Ga2SeS, two-dimensional structure by HSE06 → ionization potential 5.96 eV
beta-NaFeO2-type ZnGeN2(010) slab, thickness t = 9.6 Å by PBE → ionization potential 5.97 eV
Hf3C2N (space group I4/mmm, #139), point defect C_N^{×}, 30-site supercell, all Δμ = 0 relative to the elemental phases by optB88-vdW (remark: doubtful: it includes the strain energy of another functional's geometry) → formation energy 1.98 eV
ZrTiN2 (space group R-3m), neutral N interstitial, 28-atom cell by PBEsol → largest shift of a host atom 0.651 Å
CuBa2O3(100) slab (space group Immm, #71), thickness t = 7.6 Å by PBEsol → density of states within about 0.2 eV of the Fermi level 0.220 states/eV per atom
Pt2TiS2Se4, two-dimensional structure by HSE06 (remark: doubtful) → electron affinity 4.68 eV
cubic SrSnO3 (space group Pm-3m) by PET-OMat-S (machine-learned potential) → volume 13.9 Å³/atom [measured: SrSnO3 (Pnma): volume = 13.07 Å³/atom (diffraction)]
Ti2PbBiO6 (space group R3), sheet, 1 layer by PBE (remark: doubtful: it includes the strain energy of another functional's geometry) → formation energy -2.10 eV/atom
NiPdSi2(100) slab (space group P21, #4), thickness t = 13.6 Å by PBEsol (remark: doubtful: it includes the strain energy of another functional's geometry) → surface energy 1.18 J/m2
Si6GeC5 (space group P31m), neutral H interstitial, 36-atom cell by PBE → largest shift of a host atom 0.053 Å
VNbO5(010) slab (space group Cm, #8), thickness t = 5.6 Å by LDA → ionization potential 6.76 eV
SnZnO3 (space group R32, #155) by LDA → volume 11.2 Å³/atom
SnGeSeTe (space group R3m), (010) surface, 8.4 Å film by PBEsol → electron affinity 4.11 eV
GeBi3SbSe7 (space group P3m1, #156), point defect Sb_Se^{×} (site 5 of 7), 36-site supercell, all Δμ = 0 relative to the elemental phases by PET-MAD-S 1.6 (machine-learned potential) (remark: doubtful: it includes the strain energy of another functional's geometry) → formation energy 1.53 eV
2H-SnS2 (space group P-3m1, #164), two-dimensional structure, 4-layer stack by LDA → ionization potential 6.79 eV [measured: SnS2 (P-3m1): ionisation energy = 6.44 eV (single crystal, 300 K, slight surface contamination, possible band bending, XPS)]
Hf2TiS6 (space group C2/m), sheet, 2 layers by PBE+D3(BJ) → cleavage energy 0.45 J/m2
TiS(11-20) slab (space group P-6m2, #187), thickness t = 6.4 Å by LDA → work function 4.03 eV
PdNi, slab model of the (110) surface, parent-cubic {100} orientation, with a thickness of about 8 Å by optB88-vdW → density of states within about 0.2 eV of the Fermi level 1.661 states/eV per atom, spin polarisation near the Fermi level -71.11 %, largest spin moment on one atom 0.802 μB
wurtzite InSb(11-20) slab (space group P63mc, #186), thickness t = 6.9 Å by PBEsol → electron affinity 4.29 eV [measured: InSb (phase not stated): electron affinity = 4.59 eV (77 K)]
wurtzite H4NF(10-10) slab, thickness t = 11.3 Å by r2SCAN → surface energy 0.20 J/m2
Sn3SSe5 (space group P3m1, #156), point defect V_Se^{×} (site 5 of 5), 36-site supercell, all Δμ = 0 relative to the elemental phases by vdW-DF-cx (remark: doubtful: it includes the strain energy of another functional's geometry) → formation energy 1.25 eV
Al3Co(111) slab (space group Pm-3m, #221), thickness t = 13.0 Å by PBE (remark: doubtful: it includes the strain energy of another functional's geometry) → surface energy 0.75 J/m2
CoFe2Mn (space group P4mm, #99) by PET-OMat-S (machine-learned potential) → bulk modulus 132 GPa
Cd2SSe(11-20) slab (space group P3m1, #156), thickness t = 6.3 Å by HSE06@PBE → ionization potential 6.54 eV